Calculated properties

## TaNb3N4O4 (Cm)
optB86b-vdW results
calculated minimum direct band gap: 1.904 eV

## tin lead oxide SnPb3O4 (I4mm)
DD-RSH-CAM results
calculated minimum direct band gap: 3.064 eV

## gold aluminum selenide AuAlSe2 (P4_2/m)
r²SCAN results
calculated minimum direct band gap: 3.472 eV

## CdAl4P4S (R3m)
HSE12 results
calculated minimum direct band gap: 3.554 eV

## scandium indium gallium nitride Sc2InGa3N6 (P-3m1), on the lattice of Sc2InAl3N6
r2SCANh results
calculated minimum direct band gap: 2.905 eV

## Ba2SrO3 (P-3m1)
evGW0@r2SCAN results
calculated minimum direct band gap: 4.047 eV

## Y2ScInN4 (Cmmm)
WC results
calculated minimum direct band gap: 0.786 eV

## InGaPAs (R3m)
HSE results
calculated minimum direct band gap: 0.757 eV

## BN (F-43m), +2.25% shear strain between [110] and [001]
sX-LDA results
calculated minimum direct band gap: 10.17 eV
experiment: BN (hexagonal layered, P63/mmc): smallest direct gap 6.36 eV (film, 300 K, photocurrent excitation spectroscopy)

## potassium lithium selenide KLiSe (P-6m2), on the lattice of KLiS
LDA results
calculated minimum direct band gap: 2.266 eV

## 3R-MoTe2 (R3m), at 3 GPa
rev-vdW-DF2 results
calculated minimum direct band gap: 1.135 eV
experiment: MoTe2 (P63/mmc) at ambient pressure: smallest direct gap 1.06 eV (spectroscopic ellipsometry)

## HfSH2 (R3m)
GLLB-SC results
calculated minimum direct band gap: 1.404 eV

## zinc-blende GaAs (F-43m), +2% biaxial strain in the (110) plane
HSE results
calculated minimum direct band gap: 0.976 eV
experiment: unstrained GaAs (zincblende, F-43m): band gap 1.43 eV

## potassium strontium mercury arsenide KSrHgAs (F-43m), on the lattice of KSrHgSb
HSE results
calculated minimum direct band gap: 1.173 eV

## magnesium cadmium zinc sulfide MgCdZn2S4 (P-42m), +2% biaxial strain in the (001) plane
PBEsol+D3(BJ) results
calculated minimum direct band gap: 1.980 eV

## CaCO3 (Imm2)
DSH results
calculated minimum direct band gap: 9.590 eV

## wurtzite ZnTe, at 2 GPa
HSEsol results
calculated minimum direct band gap: 2.317 eV
experiment: ZnTe (P63mc): band gap 2.3 eV (nanostructure, micro-photoluminescence of single nanowires at room temperature)

## Ca4PI5 (C2/m)
GGA-PBEsol results
calculated minimum direct band gap: 2.032 eV

## gallium aluminum nitride GaAl2N3 (Cmc2_1), on the lattice of InAl2N3
SCAN results
calculated minimum direct band gap: 3.172 eV
experiment: GaAl2N3 (alloy, P63mc): band gap 4.87 eV (film, optical transmittance and reflectance)

## MgZn3Se3Te (Amm2), +1.5% biaxial strain in the (001) plane
HSE results
calculated minimum direct band gap: 2.182 eV

## ZnAl2GeO6 (R3), on the lattice of ZnAl2SnO6
DD-r2SCANH results
calculated minimum direct band gap: 6.420 eV

## SnBrI (C2/m)
mTASK results
calculated minimum direct band gap: 3.282 eV

## BaAu2SiSe2Te2 (C2)
HSE12s results
calculated minimum direct band gap: 1.521 eV
hole effective mass (harmonic mean over directions): 0.482 m0
Voigt–Reuss–Hill shear modulus: 8.79 GPa
Hill-averaged Young's modulus: 23.39 GPa
ν_VRH: 0.330
speed of sound (longitudinal, polycrystalline): 2.311 km/s

## molybdenum nitride MoN2 (P6_3/mmc), +1.2% uniaxial strain along [11-20]
HSE results
calculated minimum direct band gap: 1.537 eV